orthorhombic LaMnO3: theory against experiment

Volume
- expt.: 12.24 Å³/atom (298 K, diffraction)
- calculated, HSE: 12.32 Å³/atom
- calculated, r2SCAN+U+rVV10: 12 Å³/atom
- calculated, r2SCAN+U: 12.13 Å³/atom
- calculated, GGA-PBEsol: 11.66 Å³/atom
- calculated, r²SCAN: 12.02 Å³/atom
- calculated, PBE+U: 12.81 Å³/atom
- calculated, r2SCAN+rVV10: 11.89 Å³/atom
- calculated, SevenNet-l3i5 (machine-learned potential): 12.75 Å³/atom
- calculated, GGA-PBE: 12.26 Å³/atom
- calculated, PET-OMat-S (machine-learned potential): 12.72 Å³/atom

Cohesive energy
- expt.: 6.084 eV per atom (perovskite)
- calculated, r²SCAN: 6.15 eV/atom
- calculated, r2SCAN+rVV10: 6.33 eV/atom
- calculated, GGA-PBE: 6.12 eV/atom

Band gap
- expt.: 1.1 eV (perovskite)
- expt.: 1.3 eV (orthorhombic perovskite)
- expt.: 1.5 eV (optical gap, roughly, the onset of absorption, between 10 and 300 K, by reflectance and Kramers–Kronig analysis, on a twinned crystal)
- calculated, HSE: 2.69 eV
- calculated, r2SCAN+U: 0.00 eV
- calculated, optB86b-vdW: 0.00 eV
- calculated, GGA-PBE: 0.00 eV
- calculated, PBE+U: 0.14 eV
- calculated, GGA-PBEsol: 0.00 eV
- calculated, LAK: 0.00 eV
- calculated, r2SCAN+U+rVV10: 0.00 eV
- calculated, r²SCAN: 0.00 eV
- calculated, r2SCAN+rVV10: 0.00 eV